First-principles data

1. L10 AuCu (space group P4/mmm), (110) surface, 4.0 Å film: r²SCAN WF 5.14 eV
2. PdTe2 (space group Pa-3), (001) surface, 6.6 Å film: GGA-PBE E_vac − E_VBM 4.87 eV
3. (010)-oriented Ag2Na3Cl5 surface (space group Immm, no. 71), 11.0 Å film: PBE+D3(BJ) conduction band minimum below the vacuum level 2.98 eV
4. VHfSe4 (space group C2/m, no. 12), 2D sheet, 1 layer: MACE-MPA-0 (machine-learned potential) (remark: doubtful: it includes the strain energy of another functional's geometry) formation energy -0.97 eV/atom
5. (110)-oriented Al2PAs surface (space group Pmn21, no. 31), 6.8 Å film: PW91 conduction band minimum below the vacuum level 3.85 eV
6. (11-20)-oriented TaSi3C4 surface (space group P3m1, no. 156), 7.8 Å film: RPBE WF 4.05 eV
7. (10-10)-oriented wurtzite AlAs surface, 10.4 Å film: GGA-PBE E_vac − E_VBM 5.35 eV; vs lab value: AlAs (F-43m): ionisation energy 6 eV
8. V2CB, thin film exposing the (110) face, about 8 Å thick ({100} on the underlying cubic axes), with Nb for the outermost V: LDA density of states within about 0.2 eV of the Fermi energy 0.381 states/eV per atom
9. (11-20)-oriented TiAs surface (space group P63/mmc, no. 194), 7.3 Å film: r²SCAN+rVV10 (remark: doubtful: it includes the strain energy of another functional's geometry) surface energy per unit area 1.63 J/m^2
10. GaInSc2N4 (space group Pmm2, no. 25): HSE calculated band gap Eg 2.80 eV
11. rock-salt ZrC: r²SCAN volume 13.1 Å³/atom; vs lab value: volume 12.98 Å³/atom (298 K, diffraction)
12. hcp Zn (space group P63/mmc, no. 194): PET-OMAD-S (machine-learned potential) K0 80 GPa; vs lab value: bulk modulus 70 GPa (polycrystal, 293 K)